rev-vdW-DF2 run on silicon disulfide (P3121, no. 152) finished: magnetization M = 0.0 μB/atom
GGA-PBE run on MnFeP4 (P21212, no. 18) finished: magnetization M = 0.2 μB/atom
r2SCAN+U run on Co2Al3F15 (P2/m, no. 10) finished: calculated density = 3.13 g/cm3, formation energy with respect to competing phases = 33 meV atom⁻¹
r2SCAN+U run on TiVO4 (Pca21, no. 29) (remark: the magnetic order is undecided) finished: magnetization M = 0.2 μB/atom
r²SCAN run on AgOsO3 (C2/m, no. 12) finished: magnetization M = 0.0 μB/atom
r²SCAN run on LuMn5Bi6 (C2/m, no. 12) finished: maximum magnetic moment on an individual atom = 4.21 Bohr magnetons, magnetization = 0.76 T, absolute spin polarisation at the Fermi level = 51 %, magnetic energy difference ΔE = E_other − EFM (lowest-energy other order) = 50 meV per magnetic atom
r2SCAN+U run on Ba2CeBiO6 (R-3), no spin finished: calculated density = 7.05 g/cm3
GGA-PBE run on tetragonal dimanganese arsenide (P4/nmm, no. 129) finished: magnetization M = 0.0 μB/atom
r2SCAN+U run on YMn2O4 (P2/m, no. 10) finished: calculated density = 4.87 g/cm3, formation energy with respect to competing phases = 24 meV atom⁻¹
r2SCAN+U+rVV10 run on LiFe2O3 (P2, no. 3) finished: calculated density = 4.87 g/cm3, formation energy with respect to competing phases = 59 meV atom⁻¹
r²SCAN run on YBiTe3 (P3m1, no. 156), gap: HSE06, wavelength: 589, thickness: 500 finished: calculated EP at the smallest direct gap = 1.20 eV
PBEsol, harmonic run on LaPt2Si2 (P4/nmm, no. 129) finished: lowest Γ-point optical phonon frequency (PBEsol, negative if imaginary) = 63 cm-1, highest Γ-point phonon frequency without LO-TO splitting (PBEsol) = 353 cm-1, min ωph(q) over cell-doubling q (PBEsol, < 0 if imaginary) = 38 cm-1, GGA-PBEsol frequency of the leading phonon instability (negative, 0 if absent) = 0 cm-1, ω_max (PBEsol phonons) = 359 cm-1, PBEsol mean phonon frequency ⟨ω⟩ = 180 cm-1
r²SCAN run on GdNb2Mo2H4 (I4/mmm, no. 139) finished: modulus of elasticity in shear = 58 GPa, Young's modulus = 155 GPa
r²SCAN run on lithium boron nitride (C2/m, no. 12) finished: ΔEf = -0.9 eV/atom [measured: Li3BN2 (P42/mnm): formation enthalpy = -534.5 kJ/mol (high-temperature oxide melt drop solution calorimetry)]
GGA-PBE run on L21 ScNi2Al finished: magnetization M = 0.0 μB/atom
GGA-PBE run on Ce2PdIn8 (P4/mmm, no. 123) finished: volume = 25 Å^3/atom